Crystal	Symmetry	Theory	Remark	E_form [eV atom⁻¹]	measured
chromium gallium carbide	P6_3/mmc, hexagonal	HSEsol	-	-0.02	-
zirconium dodecaboride	Fm-3m, cubic	HSEsol	-	-0.23	-
Tl4Nb2S11	P-1, triclinic	PBEsol	-	-0.56	-
trirutile zinc tantalate	-	revPBE+D3	-	-2.42	-
Re2Al	I4/mmm, tetragonal	vdW-DF2	-	-0.25	-
ZnAs2	P21/c	r2SCANh	-	-0.24	formation enthalpy = -7.6 kcal/mol (298 K)
Zr5Pb3	P6_3/mcm, hexagonal	r²SCAN	-	-0.38	formation enthalpy = -404.8 kJ/mol (high-temperature direct synthesis calorimetry)
Ba2YGaTe5	Cmc2_1, orthorhombic	revTPSS	-	-1.39	-
perovskite NaOsO3	-	r2SCAN0	-	-1.42	-
γ′-tetrairon nitride	-	r2SCAN0	-	0.00	formation enthalpy = -2.6 kcal/mol, or -0.0225 eV/atom (298 K)
NiAs-type AuSn	-	rVV10	-	-0.17	formation enthalpy = -30.5 kJ/mol, or -0.158 eV/atom (hexagonal, 298 K)
tetragonal CsO2	I4/mmm	B3LYP	-	-0.92	formation enthalpy = -141.46 kcal/mol for Cs2O4
aragonite-type lead carbonate	-	HSE06, corrected for spin-orbit coupling	-	-1.32	formation enthalpy = -700 kJ/mol (cerussite, 298 K)
cadmium chloride	R-3m, rhombohedral	r2SCAN+D3	-	-1.42	formation enthalpy = -391.5 kJ/mol (298 K)
TlTiO(PO4)	Pna21	r2SCAN+D4	-	-2.61	-
yttrium nickel borocarbide	I4/mmm, tetragonal	PBE0	-	-0.49	-
Cu3Mg(OH)6Cl2	P-3m1	LDA	-	-1.28	-
BaAg2SnS4	I222, orthorhombic	r2SCAN+D4	-	-0.94	-
aluminum arsenide	-	LDA	-	-0.47	formation enthalpy = -120 kJ/mol
C15 HfCo2	Fd-3m	optB88-vdW	-	-0.39	formation enthalpy = -118 kJ/mol, or -0.408 eV per atom (by direct synthesis calorimetry)
phenakite-type FLiBe	-	r2SCAN+D4	-	-3.35	formation enthalpy = -2274 kJ/mol (298 K)
samarium aluminate perovskite	-	rev-vdW-DF2	-	-3.50	formation enthalpy = -1790 kJ/mol (perovskite, 298 K)
helvite (Be3Mn4Si3O12S)	-	revTPSS	-	-2.27	-
CeSn3	Pm-3m	r2SCANh	-	-0.57	formation enthalpy = -49.08 kcal/mol (AuCu3 type, 298 K, DTA)
Hf3Ge2	P4/mbm	HSEsol	-	-0.83	-
cotunnite (PbCl2)	Pnma	HSEsol	-	-1.24	formation enthalpy = -359.5 kJ/mol (at 298 K)
manganese metasilicate	P2_1/c, monoclinic	PBE+D3	D3 may have made this false	-2.27	MnSiO3 (rhodonite, P-1): formation enthalpy = -1319 kJ/mol (298.15 K)
L12 NbRh3	-	r2SCAN0	-	-0.78	-
zirconium trichloride	P6_3/mcm, hexagonal	PBE0	-	-1.96	ZrCl3 (phase not stated): formation enthalpy = -170.7 kcal/mol (298 K)
AgInTe2	I-42d	revTPSS	-	-0.18	formation enthalpy = -123 kJ/mol
Y5Sn3	P6_3/mcm, hexagonal	vdW-DF2	-	-0.62	formation enthalpy = -582.4 kJ/mol (calorimetry)
Fe2P-type Pt2Ge	P-62m, hexagonal	SCAN	-	-0.42	-